Simulation summary

CoCu5 [P4/mmm]
functional: PBEsol+SOC
computed energy gap: 0.00 eV

KLiCdO2 [P3m1]
functional: WC
computed energy gap: 1.19 eV

Pb2HfSe4 [I4/mmm]
functional: HSE
computed energy gap: 0.89 eV

ScTiAl6 [P4/mmm]
functional: PBEsol+SOC
computed energy gap: 0.00 eV

tin selenide [I4/m]
functional: optPBE-vdW
computed energy gap: 1.09 eV
measured: SnSe (orthorhombic Pnma layered): band gap = 0.86 eV (300 K, earlier reports)

Y2SSe2 [C2/m], at the lattice parameters of Sc2SSe2
functional: DD-RSH-CAM
computed energy gap: 1.44 eV

CrRh2Pt [C2/m]
functional: BLYP
computed energy gap: 0.00 eV

Ba3PCl3 [Pm-3m], at the lattice parameters of Sr3PCl3
functional: HSE
computed energy gap: 0.89 eV

La2Y2O4TeSe [Amm2]
functional: LC-ωPBE
computed energy gap: 7.35 eV

wurtzite beryllium sulfide
functional: DFT-LDA
computed energy gap: 3.41 eV
measured: BeS (F-43m): band gap = 5.5 eV

Sr2Y2AgAuSe2Te4 [Amm2]
functional: HSE
computed energy gap: 1.55 eV

SrAg2Te2 [P-3m1]
functional: r²SCAN
computed energy gap: 1.37 eV